DFT results

compound, space group, case, theory, remark, result, measured
cubic Au7Cr, Fm-3m, -, r2SCAN, -, elastic shear modulus 26 GPa; Young's modulus of elasticity 73 GPa, -
chalcopyrite ZnGeP2, I-42d, (102)-oriented surface, r2SCAN, -, surface energy σ 0.93 J/m^2, -
cation-ordered wurtzite WZn3N4, -, (110)-oriented surface, LDA, -, surface energy σ 1.15 J/m^2, -
Ta4BTe8, Pbam, -, r2SCAN+rVV10, -, mean atomic volume 26.3 A^3/atom, volume 25.30 Å³/atom (diffraction)
rhombohedral Al2Ti5C3, R-3m, -, PBEsol, -, net spin moment 0.00 μB/atom, -
tetragonal ordered Sn0.25Ge0.75, P-4m2, (001)-oriented surface, r2SCAN, -, surface energy σ 0.92 J/m^2, -
tetragonal NiTlS, P4/nmm, -, r2SCAN, -, formation energy -0.30 eV atom⁻¹, -
cubic BiInTi6, Pm-3, -, r2SCAN, -, mean atomic volume 18.7 A^3/atom, -
PdSO3, P21/m, (100) surface, r2SCAN+rVV10, -, E_vac − E_VBM 7.08 eV, -
cubic GaY3C, Pm-3m, (110)-oriented surface, r2SCAN+rVV10, -, surface energy σ 1.42 J/m^2, -
rhombohedral ordered HgTe0.2Se0.8, R3m, -, r2SCAN+rVV10, -, density 7.98 g/cm3; formation energy ΔEcp relative to the most competing phases 29 meV atom⁻¹; E_coh per atom 1.91 eV atom⁻¹; density of states at the Fermi level 0.03 per eV per atom, -
rhombohedral Hf6CuN4, R-3m, "neutral N vacancy (V_N), N-rich", r2SCAN, -, E_form 3.77 eV, -
orthorhombic MnK2O4, Pnma, -, r2SCAN+U, the magnetic order is undecided, net spin moment 0.14 μB/atom, -
W2Mo, I4/mmm, -, r2SCAN, -, theoretical electronic band gap 0.00 eV, -
Ti3Cd3O, Fd-3m, -, PBEsol, -, density 7.46 g/cm3; formation energy ΔEcp relative to the most competing phases 167 meV atom⁻¹; density of states at the Fermi level 0.76 per eV per atom, -
orthorhombic Pd3Cs2S4, Fmmm, -, HSE06, -, theoretical direct band gap 2.49 eV; theoretical fundamental gap including spin–orbit effects 2.36 eV, -
alpha-Hf, -, -, r2SCAN, -, Wulff shape elongation 1.02; particle flatness (Wulff model) 1; ⟨γ⟩_Wulff 2.00 J/m^2; energy of formation for a particle 5 nanometres in size 0.346 eV atom⁻¹; particle sphericity from the Wulff construction 0.97; relative area of the {0001} form in the equilibrium morphology 8.5 %, -
hexagonal Sn3Zr5O, P63/mcm, face: (0 0 1), r2SCAN+rVV10, -, surface energy of the most stable (001) termination 1.21 J/m^2; Φ_(001) (most stable termination) 4.08 eV, -
tetragonal Pt2Fe, I4/mmm, -, r2SCAN, -, bulk modulus K 234 GPa, -
monoclinic MoVLiO6, Cm, -, HSE06, -, theoretical direct band gap 4.18 eV, -
Ag2CdGeTe4, I-4, -, "derived from HSE06, and from the study of doping limits (r2SCAN+rVV10, against HSE06's band edges)", -, doping-limit window width 0.37 eV, -
Cu2MgSiSe4, Pmn21, -, "r2SCAN+rVV10, without spin-orbit coupling, over all directions", -, me* 0.19 m0, -
tetragonal Al47RuSc16, I4/mmm, -, r2SCAN, -, elastic shear modulus 79 GPa; Young's modulus of elasticity 186 GPa, -
orthorhombic Mo3B, Cmcm, -, r2SCAN, -, elastic shear modulus 118 GPa; Young's modulus of elasticity 312 GPa, -